First-principles data

CsCrTe2 (R3m) (at 0.5 GPa) was studied in MN15, where its net magnetization equals 0.75 μB/atom.

Mn3Ga (Fm-3m, No. 225) was studied in DFT (LDA) (remark: not the ground state), where its net magnetization equals 1.61 μB/atom. Measurements on Mn3Ga (cubic D0_3, Fm-3m) find a saturation moment per atom of 0.133 μB (film, 300 K, on V-buffered MgO, possible atomic disorder).

Mn2AlPt (P4/mmm, No. 123) was studied in DFT (LDA) (remark: not the ground state), where its net magnetization equals 1.09 μB/atom.

Within DFT-r2SCAN, NbRh2Fe (P4/mmm, No. 123) is found to have a net magnetization of 0.85 μB/atom.

Within r2SCAN+SOC, antiperovskite Cr3SnN is found to have a net magnetization of 0.00 μB/atom.

Within DFT-PBEsol, Mo2AlCo5 (Amm2) is found to have a net magnetization of 0.06 μB/atom.

Within DFT-r2SCAN, MnIr2Sn4 (R-3m, No. 166) (remark: not the ground state; doubtful: it relaxed to a cell whose proportions differ from the given one's by over 8%) is found to have a net magnetization of 0.57 μB/atom.

Within r2SCAN+SOC, Ru3Si (Fm-3m, No. 225) is found to have a net magnetization of 0.75 μB/atom.

Within DFT-PBEsol, Ca2YFe3O8 (P4/mmm) is found to have a net magnetization of 0.73 μB/atom.

Within DFT-HSE06, MgNi2O3 (Cmmm, No. 65) (remark: doubtful: the run may have ended in a false, metastable or unconverged electronic or spin state) is found to have a net magnetization of 0.00 μB/atom.

Within optB88-vdW, Y3TiCo8 (R3m) is found to have a net magnetization of 0.00 μB/atom.

Within DFT-HSE06, CoNi4Ag3 (Cmmm) is found to have a net magnetization of 0.74 μB/atom.

Fe3Ni2 (P4/mmm) was studied in DFT-PBEsol, where its net magnetization equals 1.73 μB/atom. Measurements on Fe0.6Ni0.4 (alloy, Fm-3m) find a saturation moment per atom of 1.673 μB (5 K, SQUID magnetometry).

Within AM05, NbCu7 (Fm-3m, No. 225) is found to have a net magnetization of 0.20 μB/atom.

Within rVV10, VSn4Te10 (P-3m1, No. 164) (ε = -3% along [11-20], all other strain components zero) is found to have a net magnetization of 0.12 μB/atom.

Co7Al (Fm-3m, No. 225) (+2.25% biaxial strain in (001), no Poisson relaxation) was studied in AM05, where its net magnetization equals 1.18 μB/atom.

Within DFT-r2SCAN, Ru3Ni2 (R-3m, No. 166) is found to have a net magnetization of 0.29 μB/atom.

Within BEEF-vdW, VS3 (P-1) (+4.5% shear strain between [100] and [010]) is found to have a net magnetization of 0.00 μB/atom.

Within DFT-HSE06, MnFe5GeGa (Amm2) (+1.5% uniaxial strain along [010], other dimensions held) is found to have a net magnetization of 2.34 μB/atom.

CoCr2TiSe6 (R3, No. 146) was studied in DFT-r2SCAN, where its net magnetization equals 0.30 μB/atom.

Ti2Co3Al (P4/mmm, No. 123) was studied in PBEsol+SOC, where its net magnetization equals 0.31 μB/atom.

Within HISS, Fe4PtPd3 (P4/mmm) (on the lattice of Fe4CoPd3) is found to have a net magnetization of 1.80 μB/atom.

Within BLYP, ZrCo7 (P-6m2, No. 187) (constrained to the TiCo7 lattice) is found to have a net magnetization of 0.96 μB/atom.

CrAs3Se6S2 (C2/m, No. 12) was studied in DFT-HSE06, where its net magnetization equals 0.20 μB/atom.

Within DFT-PBEsol, NpAlGa (P6/mmm, No. 191) (P6/mmm configuration, 20% heteroatomic pairs) is found to have a net magnetization of 1.17 μB/atom.

Within DFT-r2SCAN, Cd4Mn6TeS3Se6 (Pm) (spins alternating (010) planes) is found to have a net magnetization of 0.00 μB/atom.

Within PBEsol+SOC, U2N2Te (I4/mmm, No. 139) (shear strain of +3.6% between the [100] and [001] directions) is found to have a net magnetization of 0.67 μB/atom.

TiMnPt2 (P4/mmm) (on the lattice of ZrMnPt2) was studied in SCAN+rVV10 (remark: doubtful), where its net magnetization equals 0.74 μB/atom.

CoNiCu3 (Cm, No. 8) was studied in DFT-r2SCAN, where its net magnetization equals 0.48 μB/atom.

UCu2Si2 (P4/nmm, No. 129) (+3% biaxial strain in (100), no Poisson relaxation) was studied in DFT-HSE06, where its net magnetization equals 0.43 μB/atom. Experimentally, UCu2Si2 (I4/mmm) has a net moment of 0.35 μB/atom (at 2 K, by magnetisation measurements, on a single crystal).

CoPt (P4/nmm) was studied in HISS, where its net magnetization equals 1.18 μB/atom. When CoPt (tetragonal, P4/mmm) is measured, the saturation moment per atom is 1.18 μB (low temperature).

MoCrPt6 (P4/mmm, No. 123) (+3% biaxial strain in (100), no Poisson relaxation) was studied in DFT-r2SCAN, where its net magnetization equals 0.58 μB/atom.